Simulation summary

formula	space group	system	experiment	method	remark	result
monoclinic hafnium tin sulfide (HfSnS4)	P2/m, #10	-	-	LDA	doubtful: it includes the strain energy of another functional's geometry	ΔH_mix relative to HfS2 (P-3m1) and SnS2 (P-3m1) 68.17 meV per atom
tetragonal La2CuSiAl6	P4mm, #99	-	-	PET-OMat-S (machine-learned potential)	-	G_Hill 38.14 GPa; aggregate Young's modulus Y (VRH) 98.22 GPa; C11 115.9 GPa; C12 48.66 GPa; C13 61.18 GPa; C33 122.1 GPa
hexagonal rubidium yttrium thallium sulfide (RbY2TlS4)	P-6m2, #187	-	-	BEEF-vdW	-	G_Hill 24.75 GPa; aggregate Young's modulus Y (VRH) 62.15 GPa; C11 80.54 GPa; C12 25.95 GPa; C13 22.89 GPa
orthorhombic Mo-Rh-Pt compound Mo2RhPt	Pmmm, #47	-	-	PET-MAD-S 1.6 (machine-learned potential)	-	G_Hill 129.0 GPa; aggregate Young's modulus Y (VRH) 328.2 GPa; Voigt-Reuss-Hill Poisson ratio ν_VRH 0.272; longitudinal sound velocity v_l (polycrystalline) 5.479 km s⁻¹; transverse acoustic velocity v_T in polycrystalline form 3.064 km s⁻¹; Debye temperature from elastic constants 413.6 K
rhombohedral Sc-Au-Al compound Sc4Au3Al	R-3m, #166	P = 3 GPa	-	MACE-MPA-0 (machine-learned potential)	-	average volume per atom 19.2 Å³ per atom
monoclinic Ca2N2F	C2/c, #15	+2% biaxial strain in (001), no Poisson relaxation	-	HSE06	-	density of electronic states g(E) within roughly 0.2 eV on either side of the Fermi level 0.152 states/eV per atom; strain energy E_s 5.312 meV per atom; average of the two in-plane principal stresses (tension taken as positive) 2.757 GPa
tetragonal Cs2KOCl	P4/mmm, #123	-	-	PBEsol	-	Debye temperature from elastic constants 172.7 K
triclinic CdHg5S2Se4	P1, #1	biaxially strained by +0.5% in the (001) plane	-	r²SCAN	-	longest Se bond length in the first coordination shell 2.683 Å; out-of-plane strain normal to (001) -0.554 %
In3Ga2As2Bi3	R3m	-	-	PBEsol	-	bulk elastic modulus 44 GPa
monoclinic scandium tin oxide (Sc4SnO8)	C2/m, #12	-	-	r2SCAN+D3(BJ)	doubtful	harmonic average of the effective mass of holes over crystal directions 4.240 m_0
triclinic As3P	P-1, #2	-	-	rVV10	-	average volume per atom 23.7 Å³ per atom
trigonal barium silver cadmium arsenide (Ba3Ag2Cd2As4)	P-3m1, #164	-	-	PBEsol	-	lowest Γ-point phonon frequency excluding acoustic modes (imaginary reported as negative) 33.42 cm^-1
Mg4HgZnTe6	P3m1	on the lattice of Cd4HgZnTe6	-	PBEsol	-	calculated E_g (direct) 0.658 eV
Mg3CdTeS3	R3m	-	-	N12-SX	-	calculated band gap E_g 2.68 eV
KLiMgS2	I-4m2	-	-	TPSSh	-	calculated band gap E_g 4.11 eV
trigonal Sn3S5Se	P31m, #157	biaxially strained by -0.75% in the (0001) plane	-	rVV10	without LO-TO splitting	ω_max(Γ) 309 cm^-1
3C-GaP	-	-	volume = 20.24 Å³/atom (diffraction)	PET-OMAD-S (machine-learned potential)	-	average volume per atom 20.1 Å³ per atom
In4AlN5	I-4m2	-	-	LDA	-	calculated band gap E_g 0.26 eV
Ta3Rh	Fm-3m	-	-	MACE-MPA-0 (machine-learned potential)	-	lowest Γ-point phonon frequency excluding acoustic modes (imaginary reported as negative) 125.4 cm^-1
tetragonal lithium tantalum nitride (LiTaN2)	I-42d, #122	-	-	HSE06	-	calculated band gap E_g 3.05 eV
SrPdO3	C2/m	+2% biaxial strain in the (010) plane	-	HSE06	-	calculated band gap E_g 3.03 eV
monoclinic barium arsenide (BaAs3)	C2/m, #12	biaxially strained by +0.8% in the (001) plane	-	PBEsol	-	lowest Γ-point phonon frequency excluding acoustic modes (imaginary reported as negative) 44.49 cm^-1
cubic titanium osmium silicide (TiOs2Si)	Fm-3m, #225	-	-	HSE06	doubtful	calculated E_g (direct) 1.334 eV
orthorhombic indium gallium nitride (InGa3N4)	Amm2, #38	biaxially strained by -2% in the (001) plane	-	PBEsol	-	strain energy E_s 7.467 meV per atom; average of the two in-plane principal stresses (tension taken as positive) -4.625 GPa